Computed values

ZnSO4·7H2O (P2_12_12_1); RPBE; a: 6.963 Å; lattice parameter b: 12.212 Å; unit-cell edge length c: 12.780 Å
Li3Al2 (R-3m); SCAN; formation enthalpy: -0.2 eV per atom
monoclinic Li2ZrO3; optB86b-vdW; formation enthalpy: -2.9 eV per atom [experimental value: formation enthalpy -1762.3 kJ/mol, or -3.0442 eV/atom (298 K)]
FeB-type LaSi (Pnma); optB86b-vdW; volume per atom: 25 A^3/atom [experimental value: volume 25.16 Å³/atom (diffraction)]
Be4Si2O7(OH)2 (Cmc2_1); r²SCAN; a: 8.711 Å; lattice parameter b: 15.245 Å; unit-cell edge length c: 4.571 Å [experimental value: a = 8.713, b = 15.268, c = 4.568 Å (diffraction, on the paper's own axes)]
Ce7Ni3 (P6_3mc); rVV10; a: 9.692 Å; unit-cell edge length c: 6.070 Å
rock-salt CoO (Fm-3m); PET-OMat, harmonic, on a structure that the potential relaxed and DFT didn't (remark: without LO-TO splitting); highest phonon wavenumber at q = 0 (without LO–TO splitting): 281 1/cm [experimental value: highest zone-centre phonon 335.7 cm⁻¹ (rocksalt, paramagnetic, single crystal, 295 K, infrared reflectivity)]
rock-salt NaBr (Fm-3m); vdW-DF3-opt2; rigidity modulus μ of the isotropic aggregate: 13.4 GPa; isotropic Young's modulus: 33.7 GPa; effective isotropic Poisson ratio: 0.253; elastic stiffness c11: 49.7 GPa; elastic stiffness c12: 9.2 GPa; elastic stiffness c13: 9.2 GPa [experimental value: shear modulus 11 GPa (cubic, polycrystal, 293 K), Young's modulus 29 GPa, Poisson's ratio 0.264 (isotropic average of measured elastic constants), C11 39.7 GPa (cubic, single crystal, 300 K), C12 9.7 GPa (rock-salt, single crystal, 293 K)]
Ta4AlC3 (P63/mmc); revTPSS; formation enthalpy: -0.6 eV per atom
Heusler Co2TiAl (Fm-3m); PBE+D3; volume per atom: 12 A^3/atom
α-Sn (Fd-3m); HSEsol (remark: without LO-TO splitting); highest phonon wavenumber at q = 0 (without LO–TO splitting): 199 1/cm [experimental value: Sn (alpha-Sn, diamond structure, Fd-3m): highest zone-centre phonon 197 cm⁻¹ (film, Raman spectroscopy)]
D019 Mn3Ge; r2SCAN+rVV10; formation enthalpy: -0.1 eV per atom
Ta (Im-3m); revPBE; rigidity modulus μ of the isotropic aggregate: 63.6 GPa; isotropic Young's modulus: 172 GPa; effective isotropic Poisson ratio: 0.350; elastic stiffness c11: 257 GPa; elastic stiffness c12: 158 GPa; elastic stiffness c13: 158 GPa [experimental value: shear modulus 69.2 GPa (bcc, polycrystal, 298 K), Young's modulus 186 GPa (wire), Poisson's ratio 0.342 (bcc), C11 267 GPa (bcc), C12 158 GPa (bcc, single crystal)]
A15 V3Si (Pm-3n); PBE+D3; rigidity modulus μ of the isotropic aggregate: 58.8 GPa; isotropic Young's modulus: 161 GPa; effective isotropic Poisson ratio: 0.374; elastic stiffness c11: 266 GPa; elastic stiffness c12: 188 GPa; elastic stiffness c13: 188 GPa [experimental value: Young's modulus 213 GPa (ultrasonic), Poisson's ratio 0.298, C11 233.6 GPa (single crystal, 77 K, ultrasonic), C12 120.9 GPa (A15, single crystal, 298 K)]
rock-salt ThN; PET-MAD (a learned potential that was trained on r2SCAN), at its own relaxed structure and not DFT's; volume per atom: 17 A^3/atom [experimental value: volume 17.07 Å³/atom (diffraction)]
NiSO4 (Cmcm); vdW-DF2 (remark: in its own antiferromagnetic order); total magnetic moment per atom: 0.0 μ_B/atom
MnP-type NiSi (Pnma); r2SCAN+D3; rigidity modulus μ of the isotropic aggregate: 94.3 GPa; isotropic Young's modulus: 242 GPa; effective isotropic Poisson ratio: 0.283; elastic stiffness c11: 306 GPa; elastic stiffness c12: 182 GPa; elastic stiffness c13: 96.0 GPa [experimental value: NiSi (Pnma): Young's modulus 132 GPa (average in polycrystalline thin film)]
wurtzite GaN (P63mc); optB86b-vdW; incompressibility: 180 GPa [experimental value: bulk modulus 187 GPa (wurtzite, high-pressure X-ray diffraction)]
InF3 (R-3c); HSEsol; a: 5.520 Å; unit-cell edge length c: 14.280 Å [experimental value: a = 5.419, c = 14.43 Å (VF3 type)]
ottemannite Sn2S3 (Pnma); PBE0; calculated band gap: 2.3 eV [experimental value: band gap 1.1 eV (single crystal, XPS and inverse photoemission)]
PdH (Fm-3m); PBE; incompressibility: 175 GPa [experimental value: bulk modulus 130 GPa (298 K, DAC XRD compression)]
AlTi4N3 MAX phase; vdW-DF-cx; elastic stiffness c33: 382 GPa; elastic stiffness c44: 168 GPa; elastic stiffness c66: 160 GPa
L12 ScRh3; PET-MAD (a learned potential that was trained on r2SCAN), at its own relaxed structure and not DFT's; volume per atom: 15 A^3/atom [experimental value: volume 14.83 Å³/atom (diffraction)]
EuGa2Se4 (Fddd), structure from r2SCAN with the rVV10 vdW correction; HISS; calculated minimum vertical gap between the valence and conduction bands: 2.70 eV